When Mg2Pb2ZnSe5 (Imm2) is calculated with r2SCAN-L, the volume per atom is 30.2 A^3/atom.
We ran PBEsol on HfSnMgN (Cmcm, no. 63) and found that its density of electronic states g(E) within roughly 0.2 eV on either side of the Fermi level is 0.362 states/eV per atom.
When Y2Se3 (P-3m1, no. 164) is calculated with MN15-L, the orientationally averaged effective hole mass (harmonic average) is 0.329 m_0 and the median optical transition energy E_med is 5.171 eV.
When NbMnGa (I4mm, no. 107) is calculated with WC, the density of electronic states g(E) within roughly 0.2 eV on either side of the Fermi level is 1.138 states/eV per atom, the mean magnitude of the group velocity on the Fermi surface is 1.916 10⁵ m/s and the maximum local spin moment is 0.001 μ_B.
We ran BEEF-vdW on FeCu2 (P2_1/m, no. 11) (remark: not the ground state; doubtful: it includes the strain energy of another functional's geometry) and found that its ΔH_f is 0.24 eV atom⁻¹.
We ran r2SCAN on ZrSnS4 (P-4m2, no. 115) (-3% strain along [001], no Poisson relaxation) and found that its E_strain is 4.878 meV per atom and its uniaxial stress (tension positive) is -2.123 GPa.
We ran HSE06 on Ag4CdHgSn2S4Se4 (P1) (at 1 GPa) and found that its maximum first-shell bond length around tin is 2.539 Å and its volume strain ε_V is -1.896 %.
We ran HSE06 on Mn4FeIr3 (I4/mmm) and found that its density of electronic states g(E) within roughly 0.2 eV on either side of the Fermi level is 0.573 states/eV per atom, its spin polarisation near the Fermi level is 0.30 % and its maximum local spin moment is 4.188 μ_B.
When CaSn2Te3 (P-3m1, no. 164) (biaxially strained by +2% in the (0001) plane) is calculated with PBEsol, the effective mass of electrons is 0.16 m_0.
We ran PET-MAD-S 1.6 (machine-learned potential) on PbCd4Te5 (Imm2, no. 44) and found that its ΔH_f is -0.51 eV atom⁻¹.
When TlCuSe (P6_3/mmc, no. 194) is calculated with PET-MAD-S 1.6 (machine-learned potential), the C44 is 14.82 GPa, the ν_VRH is 0.320, the longitudinal wave speed c_L in a polycrystal is 2.987 km/s, the isotropic aggregate V_S is 1.538 km/s and the Debye temperature Θ_D from the average sound velocity is 178.2 K.
We ran r2SCAN on NiRu2Cu5 (Pmmm, no. 47) and found that its volume per atom is 12.1 A^3/atom.
When Hf2N2Se (P63/mmc) is calculated with HSE03, the theoretical bandgap is 1.24 eV.
We ran PBEsol on SrPbO3 (R-3c, no. 167) and found that its theoretical smallest valence-to-conduction band gap at the same k-point is 0.654 eV. In the lab, SrPbO3 (Pnma) shows a band gap of 1.76 eV (optical).
When minium (Pb3O4) (-3.6% uniaxial deformation along [110]) is calculated with r2SCAN, the effective mass of electrons is 0.38 m_0.
We ran HSE06+D3 on C6HBr2N3O6 (C2, no. 5) and found that its volume per atom is 14.5 A^3/atom. Experiment gives it a volume of 14.61 Å³/atom (296 K, diffraction).
We ran MACE-MPA-0 (machine-learned potential) on Y3Co3Sn (Cmcm, no. 63) and found that its lowest optical phonon frequency at Γ (imaginary shown as negative) is 51.98 cm^-1.
We ran PET-OMat-S (machine-learned potential) on Os4Rh5 (I4/mmm, no. 139) and found that its Hill shear modulus is 171.6 GPa, its VRH-averaged elastic modulus E is 430.1 GPa, its C11 is 539.5 GPa, its C12 is 125.9 GPa, its C13 is 207.2 GPa and its C33 is 456.9 GPa.
When ZrW2TiC4 (C2/m, no. 12) (biaxially strained by +0.8% in the (001) plane) is calculated with PET-OMAD-S (machine-learned potential), the E_strain is 2.463 meV per atom and the mean in-plane stress (negative in compression) is 4.556 GPa.
We ran PBEsol on Y3Li4Ge4 (Immm, no. 71) and found that its Debye temperature Θ_D from the average sound velocity is 409.5 K.
When Mg4La4Li3CdIn4 (P-43m, no. 215) is calculated with HSE06, the density of electronic states g(E) within roughly 0.4 eV on either side of the Fermi level is 0.368 states/eV per atom, the Hill shear modulus is 24.44 GPa, the VRH-averaged elastic modulus E is 61.91 GPa, the C11 is 68.20 GPa, the C12 is 32.23 GPa and the C44 is 30.01 GPa.
When Nb2MoCo (P4/mmm, no. 123) is calculated with LDA, the density of electronic states g(E) within roughly 0.2 eV on either side of the Fermi level is 0.949 states/eV per atom, the mean magnitude of the group velocity on the Fermi surface is 2.930 10⁵ m/s and the maximum local spin moment is 0.000 μ_B.
When ZrMoSn2S8 (C2/m, no. 12) is calculated with r2SCAN, the ΔH_f is -0.77 eV atom⁻¹.
We ran LDA on Pt2NiPdGe2 (P-4m2, no. 115) and found that its theoretical bandgap is 0.00 eV.